Formula, Symmetry, Case, Method, Remark, Result, observed
monoclinic Sc₅MoN₆, C2/m, -, r²SCAN, -, enthalpy of formation -1.90 eV atom⁻¹, -
orthorhombic Y₈Si₁₁, Imm2, -, r²SCAN, -, magnetic moment per atom 0.00 μ_B/atom, -
monoclinic MgRh₃O₆, P2/m, -, r²SCAN, -, magnetic moment per atom 0.04 μ_B/atom, -
monoclinic SrLaFeSnO₆, P2₁, -, r²SCAN+U, without LO-TO splitting, highest phonon wavenumber at q = 0 (without LO–TO splitting) 709 1/cm, -
orthorhombic BaCaSn, Pnma, -, "derived from AMSET without the carriers' screening of phonons (r²SCAN's bands fitted to HSE06's, with spin-orbit coupling), and from the phonons' Boltzmann equation (r²SCAN)", -, "figure of merit zT at 600 K and optimal hole doping, with κl scaled from its 300 K value 0.413", -
rhombohedral VCo₂Ni, R-3m, -, r²SCAN, -, highest magnetic moment on any atom 1.13 μB; net magnetization 0.30 T; magnitude of the spin polarisation P at the Fermi energy 37 %, -
K2NiF4-type Sr₂CrO₄ (001) surface, -, -, r²SCAN, -, electron work function 3.04 eV, -
orthorhombic Si₂Se, Cmcm, -, HSE06, -, calculated band gap Eg 0.57 eV, -
rhombohedral Ba₂Pd₇, R-3m, -, r²SCAN, -, "λ⟨ω²⟩ (r2SCAN, with any SOC correction) 41 meV²; logarithmic average phonon frequency ω_log 8.2 meV", -
orthorhombic Zn₃Te₂Se, Imm2, "temperature: 900, bands: hse06, doping: 19", r²SCAN's bands fitted to HSE06's (with spin-orbit coupling), -, "band gap (+) or band overlap (−) of the band structure used, in HSE06 with SOC 1.91 eV", -
orthorhombic ordered Ba₀.₅Ca₀.₅F₂, Cmc2₁, -, BSE on r²SCAN, -, fluorine K-edge XANES linear dichroic signal 2.34 Mb; BSE core-exciton binding energy of the first F K-edge peak 1.3 eV, -
tetragonal CuIn₂AsS₂, I-4m2, -, r²SCAN+rVV10, -, volume per atom 23.2 Å³ per atom, -
Sr2CaCu6(BO3)6, C2, -, r²SCAN+U, -, maximum zone-center phonon frequency without the nonanalytic correction 1394 1/cm; fraction of the total IR intensity in the strongest line 21 %; maximum IR mode intensity 4491 km/mol per formula unit; total IR intensity per unit volume 53.50 km/mol per Å³; wavenumber of the most intense infrared absorption band 1332 1/cm, -
CuBC4N4, P-43m, -, "r²SCAN, of the electrons alone, at long wavelengths", -, optical refractive index 1.773; birefringence 0.000, -
cubic NiMn₂Te₄, Fd-3m, -, r²SCAN, -, "highest magnetic moment on any atom 3.92 μB; net magnetization 0.42 T; magnitude of the spin polarisation P at the Fermi energy 77 %; lowest energy among non-FM spin configurations, referenced to FM 56 meV per magnetic atom", -
monoclinic Ag₃SnP₇, P2₁/m, -, HSE06, -, "κL along a at 300 K (HSE06, BTE) 2.84 W m⁻¹ K⁻¹; κph,b (300 K, HSE06 BTE) 2.56 W m⁻¹ K⁻¹; lattice thermal conductivity along the c axis at 300 K (BTE, HSE06) 2.57 W m⁻¹ K⁻¹; MFP below which phonons contribute 50% of κ_lat at 300 K (HSE06, BTE) 71.0 nm; mean phonon thermal conductivity κph at 300 K for isotopically pure material (Boltzmann transport, HSE06) 2.72 W m⁻¹ K⁻¹; fractional four-phonon scattering rate Γ4/Γ_tot of heat-carrying phonons at 300 K from the HSE06 Boltzmann transport equation (BTE) 9.0 %", "thermal conductivity = 1.5 W/(m K) (polycrystal, 295 K, less the electrons' part, lattice part of the measured thermal conductivity)"